Computed values

When Au3KSe2 (P-3m1) (compare: mixture) is calculated with DFT (PBEsol), the V_0 (PBEsol) is 26.94 Å³ per atom and the PBEsol formation enthalpy ΔH_f at 0 K is -0.349 eV per atom. When LuTlSe2 (R-3m) (compare: elements) is calculated with DFT (PBEsol), the V_0 (PBEsol) is 26.77 Å³ per atom and the PBEsol formation enthalpy ΔH_f at 0 K is -1.306 eV per atom. We ran DFT (PBEsol) on UOI (P4/nmm) (compare: mixture) and found that its V_0 (PBEsol) is 23.38 Å³ per atom, its PBEsol formation enthalpy ΔH_f at 0 K is -1.899 eV per atom and its highest PBEsol on-site magnetic moment is 1.92 Bohr magnetons. We ran DFT (PBEsol) on SnPdF8 (Imm2) (compare: mixture) and found that its V_0 (PBEsol) is 13.25 Å³ per atom and its PBEsol formation enthalpy ΔH_f at 0 K is -1.752 eV per atom. When Ti2MoSi6 (C222) (compare: mixture) is calculated with DFT (PBEsol), the V_0 (PBEsol) is 13.57 Å³ per atom and the PBEsol formation enthalpy ΔH_f at 0 K is -0.652 eV per atom. Measurements on NbC (Fm-3m) find a volume of 11.16 Å³/atom (diffraction) and a formation enthalpy of -134.9 kJ/mol (298 K). We ran DFT (PBEsol) on B1 NbC (compare: mixture) and found that its V_0 (PBEsol) is 11.01 Å³ per atom and its PBEsol formation enthalpy ΔH_f at 0 K is -0.619 eV per atom. Experimentally, Li3NbO4 (C2/m) has a volume of 9.48 Å³/atom (300 K, diffraction). We ran DFT (PBEsol) on Li3NbO4 (P2/c) (compare: structure) and found that its V_0 (PBEsol) is 9.22 Å³ per atom and its PBEsol formation enthalpy ΔH_f at 0 K is -2.476 eV per atom. When Zr2Cs3Cl9 (R-3c) (compare: mixture) is calculated with DFT (PBEsol), the V_0 (PBEsol) is 29.93 Å³ per atom and the PBEsol formation enthalpy ΔH_f at 0 K is -1.998 eV per atom. In experiments on Tm2In (P63/mmc), the volume is 26.58 Å³/atom (diffraction). When Tm2In (P63/mmc) (compare: mixture) is calculated with DFT (PBEsol) (remark: 4f levels left out), the V_0 (PBEsol) is 25.81 Å³ per atom and the PBEsol formation enthalpy ΔH_f at 0 K is -0.386 eV per atom. We ran DFT (PBEsol) on Hf9S (P-6m2) (compare: mixture) and found that its V_0 (PBEsol) is 20.81 Å³ per atom and its PBEsol formation enthalpy ΔH_f at 0 K is -0.309 eV per atom. We ran DFT (PBEsol) on CuNiO5P (C2/m) (compare: mixture) and found that its V_0 (PBEsol) is 11.11 Å³ per atom, its PBEsol formation enthalpy ΔH_f at 0 K is -1.348 eV per atom and its highest PBEsol on-site magnetic moment is 0.82 Bohr magnetons. We ran DFT (PBEsol) on MoBa3O6 (P21/c) (compare: mixture) and found that its V_0 (PBEsol) is 16.47 Å³ per atom and its PBEsol formation enthalpy ΔH_f at 0 K is -2.639 eV per atom. In experiments on ScKRb2F6 (P21/c), the volume is 18.17 Å³/atom (150 K, diffraction). We ran DFT (PBEsol) on ScKRb2F6 (R3) (compare: structure) and found that its V_0 (PBEsol) is 19.24 Å³ per atom and its PBEsol formation enthalpy ΔH_f at 0 K is -3.290 eV per atom. We ran DFT (PBEsol) on AlAuLa (Imm2) (compare: elements) and found that its V_0 (PBEsol) is 22.75 Å³ per atom and its PBEsol formation enthalpy ΔH_f at 0 K is -0.747 eV per atom. We ran DFT (PBEsol) on Ni3W3C (Fd-3m) (compare: mixture) and found that its V_0 (PBEsol) is 11.78 Å³ per atom and its PBEsol formation enthalpy ΔH_f at 0 K is -0.088 eV per atom. We ran DFT (PBEsol) on Bi5TiDy3 (P63/mcm) (compare: mixture) (remark: 4f levels left out) and found that its V_0 (PBEsol) is 26.21 Å³ per atom and its PBEsol formation enthalpy ΔH_f at 0 K is -0.674 eV per atom. When Cu3NaO4 (Pm-3n) (compare: mixture) is calculated with DFT (PBEsol), the V_0 (PBEsol) is 9.82 Å³ per atom, the PBEsol formation enthalpy ΔH_f at 0 K is -0.810 eV per atom and the highest PBEsol on-site magnetic moment is 0.00 Bohr magnetons. We ran DFT (PBEsol) on IrLaAs (I41md) (compare: mixture) and found that its V_0 (PBEsol) is 21.55 Å³ per atom and its PBEsol formation enthalpy ΔH_f at 0 K is -1.006 eV per atom. We ran DFT (PBEsol) on NaK2IF2 (P4/mmm) (compare: mixture) and found that its V_0 (PBEsol) is 22.95 Å³ per atom and its PBEsol formation enthalpy ΔH_f at 0 K is -2.272 eV per atom. We ran DFT (PBEsol) on Ir2Si (Pnma) (compare: mixture) and found that its V_0 (PBEsol) is 13.34 Å³ per atom and its PBEsol formation enthalpy ΔH_f at 0 K is -0.509 eV per atom. We ran DFT (PBEsol) on CsAl2F7 (Cmcm) (compare: mixture) and found that its V_0 (PBEsol) is 14.39 Å³ per atom and its PBEsol formation enthalpy ΔH_f at 0 K is -3.439 eV per atom. We ran DFT (PBEsol) on IrHfSi (P-62m) (compare: structure) and found that its V_0 (PBEsol) is 15.44 Å³ per atom and its PBEsol formation enthalpy ΔH_f at 0 K is -1.100 eV per atom. When Na3AsF6 (C2/m) (compare: mixture) is calculated with DFT (PBEsol), the V_0 (PBEsol) is 14.73 Å³ per atom and the PBEsol formation enthalpy ΔH_f at 0 K is -2.465 eV per atom. When Na3ThCl7 (P63mc) (compare: mixture) is calculated with DFT (PBEsol), the V_0 (PBEsol) is 25.34 Å³ per atom and the PBEsol formation enthalpy ΔH_f at 0 K is -2.003 eV per atom. When GeB4O8 (C2/c) (compare: mixture) is calculated with DFT (PBEsol), the V_0 (PBEsol) is 11.03 Å³ per atom and the PBEsol formation enthalpy ΔH_f at 0 K is -2.228 eV per atom. We ran DFT (PBEsol) on CrB3P5 (P3m1) (compare: mixture) and found that its V_0 (PBEsol) is 12.38 Å³ per atom and its PBEsol formation enthalpy ΔH_f at 0 K is -0.425 eV per atom. We ran DFT (PBEsol) on Th3Pb2O8 (I4/mmm) (compare: mixture) and found that its V_0 (PBEsol) is 16.12 Å³ per atom and its PBEsol formation enthalpy ΔH_f at 0 K is -3.064 eV per atom. When CoTiO5H3 (P1) (compare: mixture) is calculated with DFT (PBEsol), the V_0 (PBEsol) is 8.46 Å³ per atom and the PBEsol formation enthalpy ΔH_f at 0 K is -1.667 eV per atom. We ran DFT (PBEsol) on Cu2Li10BN5 (R-3m) (compare: mixture) and found that its V_0 (PBEsol) is 9.86 Å³ per atom and its PBEsol formation enthalpy ΔH_f at 0 K is -0.495 eV per atom. We ran DFT (PBEsol) on WRb2Se4 (Pnma) (compare: mixture) and found that its V_0 (PBEsol) is 32.68 Å³ per atom and its PBEsol formation enthalpy ΔH_f at 0 K is -0.781 eV per atom. When In7Ni14Co (Amm2) (compare: mixture) is calculated with DFT (PBEsol), the V_0 (PBEsol) is 13.63 Å³ per atom, the PBEsol formation enthalpy ΔH_f at 0 K is -0.097 eV per atom and the highest PBEsol on-site magnetic moment is 1.32 Bohr magnetons. We ran DFT (PBEsol) on CuF3 (R-3c) (compare: mixture) and found that its V_0 (PBEsol) is 11.57 Å³ per atom, its PBEsol formation enthalpy ΔH_f at 0 K is -1.351 eV per atom and its highest PBEsol on-site magnetic moment is 0.79 Bohr magnetons.